Ag1 In2 Zn1 (Pm, #6) / HSE / theoretical band gap: 0.0 eV
Cu1 In1 Ni1 (F4̄3m, #216) / r²SCAN / theoretical band gap: 0.0 eV
As2 Bi3 Ga2 In3 (R3m, #160) / r²SCAN / theoretical band gap: 0.0 eV
Bi1 Br6 Li2 Tl1 (R3̄, #148) / DD-r2SCANH / theoretical band gap: 4.7 eV
MgCd2HgS4 (I-42m), -0.5% biaxial strain in the (001) plane / PBEsol+D3(BJ) / theoretical band gap: 1.1 eV
Sc4CB (P2/m) / optB86b-vdW / theoretical band gap: 0.0 eV
Ba3 Cu2 O4 Se2 Sr1 (I4mm, #107) / DFT-LDA / theoretical band gap: 0.0 eV
Al2 S1 Si1 (I4̄2d, #122) / PBE0 / theoretical band gap: 2.4 eV
As1 Cs2 F5 O1 (I4mm, #107) / r²SCAN / theoretical band gap: 4.2 eV
Ga2 Se2 Te1 (I4₁md, #109), +1.5% (100) biaxial strain / HSE / theoretical band gap: 2.5 eV
Hf1 Pt4 W1 (Pmmm, #47) / r2SCAN-L / theoretical band gap: 0.0 eV
Ga1 In2 Na3 O6 (P3̄1m, #162), +2% strain along the [0001] axis, no transverse cell relaxation / DD-PBE0 / theoretical band gap: 4.7 eV
Al4As2PSb (I-4) / r²SCAN / theoretical band gap: 1.4 eV
Ag1 Cu1 O10 Se4 (P1̄, #2) / HISS / theoretical band gap: 2.4 eV
Ba3 Ga2 O6 (I4/mmm, #139) / HSE / theoretical band gap: 2.4 eV
H1 S1 Y1 (P6̄m2, #187), +1.6% (112̄0) biaxial strain / DD-r2SCANH / theoretical band gap: 3.0 eV
tetragonal CsN₃ / DFT-LDA / theoretical band gap: 4.1 eV
r-BN (R3m), at 1.5 GPa / HSE / theoretical band gap: 5.3 eV; vs experiment: BN (3-layer polytype, R3m) at ambient pressure: optical gap = 5.95 eV (8 K, micro-photoluminescence)
Au1 Mg3 Zn2 (Amm2, #38) / SOGGA / theoretical band gap: 0.0 eV
La1 Mo1 N2 (P4/mmm, #123) / HSEsol+SOC / theoretical band gap: 0.0 eV
Ga3 O8 Sc1 Zn2 (R3̄m, #166) / HSE / theoretical band gap: 4.4 eV
OsHCl6 (C2/m), at 2 GPa / v2-sregTM / theoretical band gap: 0.5 eV
Ir1 K1 S2 (P3̄m1, #164) / HSE / theoretical band gap: 2.4 eV
O3 Sc1 Y1 (Pnma, #62) / WC / theoretical band gap: 4.5 eV; vs experiment: O3 Sc1 Y1 (amorphous): band gap = 6.0 eV (film)
La1 O3 Y1 (P3̄m1, #164) / HSE / theoretical band gap: 5.5 eV
Ge1 Mo1 Si1 (C2/c, #15) / r²SCAN / theoretical band gap: 0.0 eV
LuMoO4Cl (P-1), +2% biaxial strain in the (001) plane / r²SCAN / theoretical band gap: 3.0 eV
Ge1 Nb1 Ti1 (Ima2, #46) / r2SCAN+D3(BJ) / theoretical band gap: 0.0 eV
C1 Mo2 N2 Ti1 (Cm, #8) / HSEsol / theoretical band gap: 0.0 eV
Bi1 F6 N1 O2 (Cmmm, #65), at a pressure of 1.5 GPa / HSE06+D3 / theoretical band gap: 5.2 eV
Cs1 O4 Rb1 Y2 (P6̄m2, #187) / HSE / theoretical band gap: 4.5 eV
Al1 Ga2 In1 P4 (R3m, #160) / GGA-PBEsol / theoretical band gap: 1.0 eV